Simulation summary

As measured, PbSnS3 (orthorhombic, Pnma) has a band gap of 1.05 eV. When PbSnS3 [R3m] is calculated with PBE, the theoretical smallest direct gap is 0.710 eV.
As measured, Ag2V4O11 (C2/m) has a volume of 12.13 Å³/atom (diffraction). We ran MACE-MPA-0 (machine-learned potential) on ε-Ag2V4O11 [C2/m] and found that its volume is 13 Å³/atom.
We ran PBEsol on ZnHgMgTe₃ [Imm2, #44] (+1% uniaxial strain along [010]) and found that its electron effective mass is 0.07 m_e.
When Mo₃Hf₃C₂N₄ [P3m1, #156] is calculated with r2SCAN, the volume is 11 Å³/atom.
When L21 SnCuRh₂ is calculated with PBE, the density of states within about 0.2 eV of the Fermi level is 0.414 states/eV per atom and the mean Fermi velocity is 5.020 10⁵ m/s.
We ran PBE on WHfS₅ [I4mm, #107] (at 2 GPa) and found that its density of states within about 0.2 eV of the Fermi level is 0.462 states/eV per atom.
In experiments on ZrO2 (monoclinic, P21/c), the highest zone-centre phonon is 753 cm⁻¹ (powder, Raman spectroscopy). We ran PBE on cubic zirconium dioxide [Fm-3m, #225] (remark: without LO-TO splitting) and found that its highest zone-center phonon is 550 cm-1.
When GaInPSb [R3m, #160] (+2.25% uniaxial strain along [0001]) is calculated with PBEsol, the mean transverse strain is -0.643 %.